First-principles data

* SrAl2B2Se7 [R32, #155]: PW91 (remark: doubtful) hole effective mass (harmonic mean over directions) 4.456 m₀
* ScBiSe2Te [R3m]: PBE+D3(BJ) cell volume per atom 27.1 Å3/atom
* Co3Ti2Si4 [P-3m1, #164]: r2SCAN (remark: doubtful: it includes the strain energy of another functional's geometry) formation energy per atom -0.35 eV per atom
* Sr2NbTiO6 [P4/mmm, #123]: PBE DOS near EF (about ±0.2 eV) 0.203 states/eV per atom
* calcium trisulfide [Pmm2, #25]: PBEsol lattice parameter a 4.175 Å, b lattice parameter 5.143 Å, c 3.887 Å, density 2.711 g/cm^3, mean nearest-neighbor separation 2.468 Å
* MnP-type nickel monosilicide, ε_[001] = +1.2%, uniaxial: CHGNet 0.3.0 (machine-learned potential) (remark: doubtful: it relaxed to a cell whose proportions differ from the given one's by over 8%; without LO-TO splitting) highest Γ-point phonon frequency 285 cm^-1; vs measured: NiSi (Pnma): highest zone-centre phonon = 398 cm⁻¹ (film, Raman scattering at room temperature)
* ordered Mg0.5Zn0.5O [P3m1, #156]: SevenNet-l3i5 (machine-learned potential) cell volume per atom 12.3 Å3/atom
* Al3As2P [Cmc21, #36]: PBEsol calculated smallest direct gap 1.903 eV
* CdHfAs2O8 [I-4m2]: PBEsol cell volume per atom 12.2 Å3/atom
* Cd2Zn2S3Se [P3m1, #156]: LDA (remark: doubtful: it includes the strain energy of another functional's geometry) formation energy per atom -0.70 eV per atom
* SnGe [P63mc]: PBE vt (polycrystal) 2.321 km s⁻¹, elastic-constant Debye temperature TD 247.2 K
* CaF2-type PtGa2: PBEsol formation energy per atom -0.58 eV per atom
* Cd2SSe [P4/mmm], +1.6% uniaxial strain along [001]: PBEsol (remark: without LO-TO splitting) highest Γ-point phonon frequency 185 cm^-1
* MgHgZnS3 [P3m1]: PBEsol cell volume per atom 22.3 Å3/atom
* yttrium chromite [R-3c, #167], -1.5% biaxial strain parallel to (0001), zero out-of-plane strain: PBE largest local magnetic moment (spin contribution) 2.599 μ_B, elastic strain energy 8.419 meV atom⁻¹, mean in-plane stress σ∥ (positive = tensile) -7.909 GPa; vs measured: YCrO3 (Pnma): ordered moment = 2.45 μB (for Cr, at 12 K, by neutron diffraction, on a powder)
* hcp zinc [P63/mmc, #194], ε_[0001] = -2%, uniaxial: PBEsol DOS near EF (about ±0.2 eV) 0.182 states/eV per atom, average Fermi velocity 14.37 10⁵ m/s, σ (uniaxial, tension positive) -2.407 GPa